Calculated properties

CrF<sub>7</sub>K<sub>2</sub>Rb (#127) | PBE+U | a-axis lattice constant: 8.119 angstrom | unit-cell parameter c: 5.721 angstrom
RbI (Pm-3m), on the lattice of CsI | PBEsol+SOC | calculated E<sub>g</sub> (direct): 2.909 eV; vs experiment: unstrained RbI (Fm-3m): optical gap 5.7 eV (lowest absorption peak)
CoCu (#194) | PBE | DOS near E<sub>F</sub> (about ±0.2 eV): 1.004 states/eV per atom | average Fermi velocity: 3.180 10⁵ m/s | near-E<sub>F</sub> spin polarization: -66.54 % | largest local spin magnetic moment μ<sub>spin</sub>: 1.586 μ_B | ħω_p (directional average): 6.413 eV | ab-plane unscreened plasma frequency: 6.741 eV
Pd<sub>2</sub>Si<sub>4</sub>TaTi (#6), at 5 GPa | PBEsol | DOS near E<sub>F</sub> (about ±0.2 eV): 0.393 states/eV per atom
InSbTe3, sheet, +0.75% biaxial strain in its plane | PBEsol+D3+SOC (remark: doubtful) | CBM depth below vacuum: 4.6 eV
double perovskite AgCl<sub>6</sub>Rb<sub>2</sub>Sb, -1.2% biaxial strain in the (111) plane | r²SCAN | a-axis lattice constant: 10.58 angstrom | density: 3.441 g/cm3 | average nearest-neighbor distance ⟨d<sub>NN</sub>⟩: 2.850 angstrom | shortest Ag–X distance (X in the first shell): 2.657 angstrom | distance from silver to the furthest atom in its first coordination sphere: 2.657 angstrom | lattice strain perpendicular to the (111) planes: 1.495 %
BaSrCd4Sb4 (P2/m) | PET-OMat-S (machine-learned potential) | enthalpy of formation: -0.5 eV per atom
Mo2P3F3 (Cmmm) | r²SCAN | a-axis lattice constant: 8.615 angstrom | lattice parameter b: 9.359 angstrom | unit-cell parameter c: 4.014 angstrom | density: 3.508 g/cm3 | average nearest-neighbor distance ⟨d<sub>NN</sub>⟩: 2.132 angstrom | shortest Mo–X distance (X in the first shell): 2.017 angstrom
NbTa (R-3m), on the lattice of NbMo | PBEsol | average nearest-neighbor distance ⟨d<sub>NN</sub>⟩: 2.709 angstrom | mean distance between the tantalum site and the 6 closest atoms: 2.709 angstrom
Sn2ZrTiO6 (Amm2), +1.5% biaxial strain in the (001) plane, other dimensions held | r²SCAN | E<sub>strained</sub> − E<sub>unstrained</sub>: 5.763 meV atom⁻¹ | direction-averaged in-plane stress σ<sub>ip</sub> (positive for tension): 4.745 GPa
AlBiCa<sub>2</sub>O<sub>6</sub> (#225) | SevenNet-l3i5 (machine-learned potential) | cell volume per atom: 13 Å³ per atom
AlMnPtSn (#216) | PBEsol | total magnetic moment per atom: 1.0 μB per atom